Computed values

Compound, Space group, System, Method, Remark, Calculated band gap E_g [eV], experimental value
Ag2NiPbO4, P2/m, -, HISS, not the ground state; doubtful, 1.7, -
Sr₂IrCu, R3m, -, r²SCAN, -, 0.0, -
TiPdSi, P4/nmm, -, HSE, -, 0.0, -
MoP₂, Cmc2₁, +1.6% (001) biaxial strain, HSE, -, 0.0, "unstrained MoP2 (orthorhombic Cmc21): band gap = 0 eV (metallic, no gap)"
BeNaAgSiSe4, C2, -, r²SCAN, -, 1.4, -
InGa₅Te₃Se₃, Cm, -, HSE06+D3(BJ), -, 1.7, -
Rb3AgH4, Imm2, -, HSE, -, 3.1, -
CaIrAlO₆, P-31c, -, HSE, -, 0.0, -
VZrS₂Se₂, C2/m, -, HSE, -, 0.0, -
ZrAuSb, Pnma, -, LDA, -, 0.0, -
SrPdIn, Pnma, -, HSE, -, 0.0, -
MgZn₃Se₄, P-43m, -, PBEsol+SOC, -, 1.3, -
CoNi₃GeSi₃, R3, +1.5% (0001) biaxial strain, PBEsol+DMFT, -, 0.0, -
SnNi₃, I4/mmm, -, r2SCAN-L, -, 0.0, "SnNi3 (P63/mmc): band gap = 0 eV (a metal, no gap)"
C₃H₆MoN₂O₆, P2₁/m, under 1.5 GPa pressure, HSE, -, 4.0, -
Ti₂TaC, P6₃/mmc, under 5 GPa pressure, HSE03, -, 0.0, -